| formula | space group | theory | remark | result | experiment |
|---|---|---|---|---|---|
| rock-salt NTh | Fm-3m, cubic | r2SCAN | - | V/N 17.3 Å³ per atom | volume 17.07 Å³/atom (diffraction) |
| Fm-3m CaO(100) on I4/mmm La2O2Te(101) | - | r2SCAN+rVV10 with HSE06 band edges | - | valence-band offset (CaO minus La2O2Te) -2.01 eV; conduction-band offset (CaO minus La2O2Te) 0.687 eV | - |
| GaN(110) (F-43m) on CaF2(110) (Fm-3m) | - | r2SCAN+rVV10 with HSE06 band edges | - | valence-band offset (GaN minus CaF2) 3.77 eV; conduction-band offset (GaN minus CaF2) -2.72 eV | - |
| film of BaZrO3(110) (Pm-3m) on Cu2ZnGeS4(110) (I-42m) | - | r2SCAN+rVV10 | - | W_sep 1.12 J m⁻²; shortest distance across the interface 1.89 Å; interface dipole potential -1.49 eV | - |
| I-4 ZnGa2S4(100) on I-42m Cu2ZnGeS4(001) | - | r2SCAN+rVV10 with HSE06 band edges | - | valence-band offset (ZnGa2S4 minus Cu2ZnGeS4) -2.95 eV; conduction-band offset (ZnGa2S4 minus Cu2ZnGeS4) -1.04 eV | - |
| film of ZrGe2 on Ga2AsSb(110) | - | r2SCAN | - | interface energy 0.575 J m⁻² | - |
| BeMg on amorphous HfO2 | - | r2SCAN | a learned potential made the glass | work function Φ of the detached electrode 3.64 eV; work per unit area to separate the interface without relaxation 2.07 J m⁻² | - |
| a-HfO2 with a HfZr metal gate | - | r2SCAN with HSE06 band edges | a learned potential made the glass; doubtful | p-type Schottky barrier height 4.35 eV | - |
| AlAs0.1875Sb0.8125/Al0.0625Ga0.9375As0.3125Sb0.6875 on Al0.0625Ga0.9375As0.3125Sb0.6875(001) | - | HSE06+SOC | - | conduction-band offset (Al0.0625Ga0.9375As0.3125Sb0.6875 minus AlAs0.1875Sb0.8125) -0.344 eV; valence-band offset (AlAs0.1875Sb0.8125 minus Al0.0625Ga0.9375As0.3125Sb0.6875) -0.320 eV; calculated band gap E_g of AlAs0.1875Sb0.8125 1.34 eV; calculated band gap E_g of Al0.0625Ga0.9375As0.3125Sb0.6875 0.680 eV | - |
| Ag3PSe4(010) (Pmn2_1) on Ag2BaSnS4(010) (I222) | - | r2SCAN+rVV10 with HSE06 band edges | - | valence-band offset (Ag3PSe4 minus Ag2BaSnS4) -0.457 eV; conduction-band offset (Ag3PSe4 minus Ag2BaSnS4) -0.450 eV | - |
| orthorhombic HfNZr2 | Cmc2_1, orthorhombic | r2SCAN | - | density 8.69 g/cm^3; decomposition energy ΔE_d (compound minus competing phases) 16 meV atom⁻¹; energy of cohesion 6.66 eV/atom; Fermi-level density of states 0.61 per eV per atom | - |
| film of W(110) (Im-3m) on La2Pd2O5(100) (P4_2/m) | - | r2SCAN+rVV10 | this method failed a lab check: work of separation | W_sep 1.65 J m⁻² | - |
| film of RbNdSe2(0001) (R-3m) on InP(111)A (F-43m), fit 2 | - | r2SCAN+rVV10 | - | W_sep 0.354 J m⁻²; shortest distance across the interface 3.44 Å; interface dipole potential -1.78 eV | - |
| P63/mmc AuSn(10-10) on P-3m1 SrZn2P2(0001) | - | r2SCAN+rVV10 | this method failed a lab check: work of separation | W_sep 0.731 J m⁻² | - |
| Sc2Se4Zn spinel | - | r2SCAN | - | formation energy -1.64 eV/atom | - |
| film of MoSi2(101) (I4/mmm) on Li2O(111) (Fm-3m) | - | r2SCAN+rVV10 | - | shortest distance across the interface 1.69 Å; interface dipole potential 2.14 eV | - |